Simulation summary

compound, space group, case, measured, theory, remark, result
Cu6In3Al2GaO12, P-31m, -, -, DFT-PBE, -, lattice parameter along the a axis 5.420 Å; c 11.65 Å; theoretical density 5.837 g/cc; mean distance to the closest neighbouring atom 1.919 Å; shortest center-to-vertex distance in the Al coordination polyhedron 2.005 Å; longest Al–X distance (X = first-shell neighbor) 2.005 Å
Pt7Rh3, P3m1, -, -, DFT-PBE, -, density of electronic states g(E) within roughly 0.2 eV on either side of the Fermi level 1.861 states/eV per atom
In2GaAl5N8, P3m1, under biaxial strain of -1.6% in the (0001) plane, -, DFT-PBE, -, reciprocal of the direction-averaged inverse hole effective mass 0.759 m_e; strain energy per atom 7.261 meV/atom; average of the two in-plane principal stresses (tension taken as positive) -6.053 GPa
LiMg2Ge, Fm-3m, -, -, MACE-MPA-0 (machine-learned potential), -, mean atomic volume 18 Å³ per atom
AgNiAsCl, R3m, at p = 5 GPa, -, DFT-PBEsol, -, lattice parameter along the a axis 3.167 Å; c 22.55 Å; theoretical density 7.042 g/cc; mean distance to the closest neighbouring atom 2.366 Å; shortest center-to-vertex distance in the As coordination polyhedron 2.292 Å; longest As–X distance (X = first-shell neighbor) 2.440 Å
ZrSiO4, P2, -, -, DFT-PBEsol, -, mean Zr-site bond distance (CN = 4) 1.969 Å
WP2, C2/m, "+2.4% uniaxial strain along [001], other dimensions held", -, SCAN, -, density of electronic states g(E) within roughly 0.2 eV on either side of the Fermi level 0.238 states/eV per atom
C, Fd-3m, at p = 8 GPa, "C (diamond, Fd-3m) at ambient pressure: bulk modulus = 443 GPa (polycrystal, CVD diamond)", GFN1-xTB (tight binding), -, bulk modulus B_0 560 GPa
Pd3Hg, Pm-3m, -, -, PET-OMAD-S (machine-learned potential), -, bulk modulus B_0 159 GPa
NiMn3Te4, C2/m, -, -, MACE-MPA-0 (machine-learned potential), -, heat of formation -0.1 eV atom⁻¹
PtRh2Ni3Al6, Pmm2, -, -, DFT-PBEsol, -, longest Rh–X distance (X = first-shell neighbor) 3.052 Å
ZnSnN2, R3m, +1.5% biaxial strain in the (11-20) plane, -, DFT-PBE, -, c 16.88 Å; theoretical density 6.130 g/cc; mean distance to the closest neighbouring atom 2.076 Å; shortest center-to-vertex distance in the N coordination polyhedron 2.047 Å; longest N–X distance (X = first-shell neighbor) 2.172 Å; out-of-plane strain ε_⊥ for the (11-20) orientation -0.948 %
Sr3ZrTi2O9, P-3m1, shear strain of +2.25% between the [11-20] and [0001] directions, -, DFT-PBE, -, computed minimum direct energy gap 2.451 eV
SiSe2, Ibam, under biaxial strain of +1.5% in the (100) plane, "SiSe2 (Ibam): a = 6.003 Å (quoted from Pearson's Handbook, on the paper's own axes); unstrained SiSe2 (Ibam): density = 3.65 g/cm³", PBE+D3(BJ), -, lattice parameter along the a axis 5.808 Å; b-axis lattice constant 9.608 Å; c 5.926 Å; theoretical density 3.737 g/cc; mean distance to the closest neighbouring atom 2.302 Å; shortest center-to-vertex distance in the Si coordination polyhedron 2.302 Å
VWO5, Pmn21, under biaxial strain of +1.2% in the (001) plane, -, DFT-r2SCAN, -, max. atomic spin moment m_s 0.943 μB; strain energy per atom 2.497 meV/atom; average of the two in-plane principal stresses (tension taken as positive) 2.846 GPa
YScIn2N4, Pmm2, "ε = +1.6% along [100], all other strain components zero", -, DFT-HSE06, -, computed minimum direct energy gap 2.314 eV
Fe2Cu2InAl, P-6m2, at p = 10 GPa, -, DFT-PBE, -, computed E_gap 0.0 eV
A15 V3Ga, -, under biaxial strain of +1% in the (001) plane, -, DFT-PBE, -, density of electronic states g(E) within roughly 0.2 eV on either side of the Fermi level 1.839 states/eV per atom; max. atomic spin moment m_s 0.000 μB; strain energy per atom 1.485 meV/atom; average of the two in-plane principal stresses (tension taken as positive) 1.622 GPa
Pt3PdGeSi3, Pm, -, -, PET-OMat-S (machine-learned potential), -, heat of formation -0.6 eV atom⁻¹
double perovskite Cs2AgInBr6, -, -, -, PBE+D3, without LO-TO splitting, ω_max(Γ) 163 cm-1
Ag6CSe, P-6m2, -, -, PET-MAD-S 1.6 (machine-learned potential), -, mean atomic volume 18 Å³ per atom
MgSnN2, R3m, under biaxial strain of +3% in the (11-20) plane, -, DFT (LDA), without LO-TO splitting, ω_max(Γ) 644 cm-1
Pb2Si6CGe7, P3m1, at p = 1.5 GPa, -, DFT-PBEsol, -, lattice parameter along the a axis 3.877 Å; c 26.32 Å; theoretical density 5.348 g/cc; mean distance to the closest neighbouring atom 2.338 Å; shortest center-to-vertex distance in the C coordination polyhedron 1.896 Å; longest C–X distance (X = first-shell neighbor) 1.896 Å
Fe2CoNi, Pmmm, under biaxial strain of +1% in the (001) plane, -, EAM (force field), -, mean atomic volume 12 Å³ per atom
CsRbZrCl6, F-43m, "ε = +1.6% along [110], all other strain components zero", -, DFT-PBE, -, "strain energy per atom 0.137 meV/atom; uniaxial stress (+ tensile, − compressive) 0.220 GPa"
w-BN, P63mc, -, "BN (cubic): electronic permittivity = 4.5 (polycrystal, 298 K, hot-pressed compact of crystallites, infrared reflectivity oscillator analysis)", PBE+D3, -, average ε_∞ 4.545
Y3ScCu4, Im-3m, -, -, DFT-r2SCAN, -, density of electronic states g(E) within roughly 0.2 eV on either side of the Fermi level 0.597 states/eV per atom
rock-salt GaN, -, +0.8% uniaxial strain parallel to [111], -, PET-MAD-S 1.6+D3(BJ) (machine-learned potential), -, "strain energy per atom 0.894 meV/atom; uniaxial stress (+ tensile, − compressive) 3.988 GPa"
BaZnFeH6, F-43m, -, -, DFT-PBEsol, -, computed minimum direct energy gap 1.475 eV
YScAl2O6, P21/c, -, -, DFT-PBEsol, -, mean atomic volume 11 Å³ per atom
rutile SnO2, P42/mnm, -1% uniaxial strain parallel to [100], unstrained SnO2 (P42/mnm): electron mass = 0.3 m_e (density-of-states), DFT-PBEsol, -, electron effective mass 0.18 m_e
HfTiGe2Si2, C2, -, -, DFT-PBEsol, -, density of electronic states g(E) within roughly 0.2 eV on either side of the Fermi level 0.339 states/eV per atom